* Si in Pbam, no. 55: GFN1-xTB (tight binding) volume 23 Å³ per atom; vs experiment: Si (Fd-3m): volume 20.02 Å³/atom (diffraction)
* Ga$_6$Sb$_3$Se$_2$S in C2/m, no. 12: r²SCAN volume 22 Å³ per atom
* ZnBeSTe in R3m, no. 160, +1.6% uniaxial strain along [0001], other dimensions held: r²SCAN mean distance to the nearest neighbour 2.363 Å, shortest distance from Te to its first shell of neighbours 2.460 Å, longest distance from Te to its first shell of neighbours 2.548 Å
* AlGa$_4$InP$_6$ in P3m1, no. 156: DFT-LDA volume 21 Å³ per atom
* NiSnO3 in R-3, -0.75% uniaxial strain along [11-20]: PBEsol+DMFT largest lasting moment of a d shell in the paramagnet 1.890 μB, largest instantaneous moment of a d shell 1.920 μB
* zinc-blende GaN in F-43m, -1% biaxial strain in the (110) plane: PBEsol on HSE06 bands with spin–orbit coupling electron mobility at 300 K (mean over directions) 2063 cm²/(V s), electron mobility at 300 K (in the strained plane, on average) 2030 cm²/(V s), electron mobility at 300 K (normal to the strained plane) 2129 cm²/(V s), hole mobility at 300 K (mean over directions) 114.5 cm²/(V s), hole mobility at 300 K (in the strained plane, on average) 145.6 cm²/(V s), hole mobility at 300 K (normal to the strained plane) 52.17 cm²/(V s); vs experiment: unstrained GaN (zincblende, F-43m): hole mobility 350 cm²/(V s); unstrained GaN (β, F-43m): electron mobility 760 cm²/(V s) (300 K, Hall mobility, relatively pure samples)
* SmKSe$_2$ in R-3m, no. 166: WC density of states within about 0.2 eV of the Fermi level 2.012 states/eV per atom, mean Fermi velocity 0.548 10⁵ m/s, spin polarisation near the Fermi level 99.95 %, largest spin moment on one atom 5.323 μB
* ordered In$_{0.5}$Ga$_{0.5}$P$_{0.5}$As$_{0.5}$ in P3m1, no. 156: GFN1-xTB (tight binding) volume 24 Å³ per atom
* Al2CO in P-4m2: DFT-LDA (remark: doubtful: it includes the strain energy of another functional's geometry) formation energy -1.4 eV per atom
* ZnSn$_2$SSe$_2$ in P3m1, no. 156: r2SCAN+rVV10+SOC computed band gap 0.0 eV
* RhPt$_5$ in P4/mmm, no. 123: PBEsol+DMFT computed band gap 0.0 eV
* CsNa$_2$ in P6$_3$/mmc, no. 194: PET-OMAD-S (machine-learned potential) elastic constant C44 1.85 GPa, Poisson's ratio (Hill average) 0.272, longitudinal speed of sound in a polycrystal 1.980 km/s, transverse speed of sound in a polycrystal 1.108 km/s, elastic Debye temperature 97.26 K